First-principles data

According to LDA, SrSnO3 (P4/mbm) has a calculated band gap Eg of 1.74 eV. Measurements on SrSnO3 (Pnma) find a band gap of 4.1 eV. According to PBE, La2SbBi (R-3m) has a calculated band gap Eg of 0.00 eV. At the r2SCAN+rVV10 level, ScGa3O6 (P-3m1) (on the lattice of ScIn3O6) shows a calculated band gap Eg of 1.39 eV. According to PBEsol, a sheet of GeSe (+1.6% biaxial strain in its plane) has a calculated band gap Eg of 1.02 eV. According to r2SCANh, BaCaTi2O6 (P4/mmm) has a calculated band gap Eg of 3.07 eV. At the HSE06@PBE level, a free-standing 2D crystal of WMoS₄ (biaxially strained in plane by +2%) shows a calculated band gap Eg of 1.83 eV. At the HSE06@PBE level, In2GaAlO6 (Cm) (-1% biaxial strain in the (001) plane) shows a calculated band gap Eg of 3.38 eV. At the PBEsol level, Ti₃Fe₅ (Im3̄m, No. 229) shows a calculated band gap Eg of 0.00 eV. At the HSE06 level, magnesium oxide (P4/mmm, No. 123) shows a calculated band gap Eg of 3.32 eV. Experimentally, MgO (rock salt, Fm-3m) has a band gap of 7.7 eV. According to GW (G0W0@PBE), SnGeO₂ (P4mm, No. 99) has a calculated band gap Eg of 0.95 eV. At the revPBE level, a sheet of CrNbSe4 shows a calculated band gap Eg of 0.00 eV. According to PBE, HfZr₂CN₂ (C2/m, No. 12) (+1% (001) biaxial strain, out-of-plane dimension fixed) has a calculated band gap Eg of 0.00 eV. According to PBEsol, OsGe (P213) has a calculated band gap Eg of 0.35 eV. At the HSE06@PBE level, ZnF2 (Pbcn) shows a calculated band gap Eg of 6.18 eV. In experiments on ZnF2 (P42/mnm), the band gap is 7.0 eV. At the GW (G0W0@PBEsol) level, NaNbSe₂ (P6₃/mmc, No. 194) shows a calculated band gap Eg of 0.81 eV. According to HSE06@PBE, a free-standing 2D crystal of HgPSeS₂ (in the HgSbSeS₂ lattice) has a calculated band gap Eg of 2.67 eV.